Simulation summary

optB88-vdW predicts that a (010)-oriented In2Ga2AlP5 surface (space group No. 44) (7.9 Å thick) has a CBM depth below vacuum of 4.19 eV. DFT-r2SCAN gives a sheet of FePTe3 (space group C2/m) (1 layer) a CBM depth below vacuum of 4.82 eV. DFT (LDA) gives a (110)-oriented zircon-type hafnium silicate surface (4.7 Å thick) a CBM depth below vacuum of 4.42 eV. HSE06@PBE predicts that the (100) surface of matlockite (PbFCl) (space group No. 129) (8.1 Å thick) has a CBM depth below vacuum of 2.58 eV. DFT-PBEsol predicts that a (100)-oriented MgZn4O5 surface (space group No. 82) (3.6 Å thick) has a CBM depth below vacuum of 4.90 eV. In the lab, Zn0.8Mg0.2O (P63mc) shows an electron affinity of 3.7 eV (film, UPS and UV-vis Tauc gap). DFT-PBEsol predicts that neutral Va_S (site 1 of 2) in a sheet of Ga4TeSeS2 (32-site supercell) (remark: doubtful) has a CBM depth below vacuum of 4.72 eV. PBE+D3(BJ) predicts that a two-dimensional structure of Nb2SeS3Br4 (space group No. 8) (N = 3 layers) has a CBM depth below vacuum of 4.24 eV. HSE06@PBE gives a (110)-oriented B3 aluminum antimonide surface (4.4 Å thick) a CBM depth below vacuum of 3.44 eV. Experimentally, it has an electron affinity of 3.65 eV (single crystal, (110) face, photoelectric threshold minus gap). DFT-PBEsol gives a (010)-oriented beta-sodium aluminate surface (3.5 Å thick) a CBM depth below vacuum of 2.78 eV. DFT-HSE06 gives the (11-20) surface of PbSiC2 (space group P3m1) (6.8 Å film) (remark: doubtful: the step to a band edge, which was taken from another method's bands, may not hold here) a CBM depth below vacuum of 4.48 eV. DFT-HSE06 predicts that a sheet of GeSb2Te4 has a CBM depth below vacuum of 3.96 eV. DFT-PBE predicts that the (110) surface of stishovite (silica) (11.9 Å thick) has a CBM depth below vacuum of 4.05 eV. As measured, SiO2 (amorphous) has an electron affinity of 0.9 eV (300 K, approximate). rSCAN predicts that a (11-20)-oriented wurtzite mercury sulfide surface (space group No. 186) (8.3 Å thick) has a CBM depth below vacuum of 4.75 eV. DFT-PBE gives the (010) surface of hafnium germanate (HfGeO4) (space group No. 65) (10.0 Å thick) a CBM depth below vacuum of 6.08 eV. rev-vdW-DF2 gives a two-dimensional structure of TiCrCl6 (space group No. 5) (N = 2 layers) a CBM depth below vacuum of 5.33 eV. HSE06+D3(BJ)-ATM predicts that a (110)-oriented chalcopyrite silver gallium sulfide surface (space group No. 122) (4.1 Å thick) has a CBM depth below vacuum of 3.49 eV.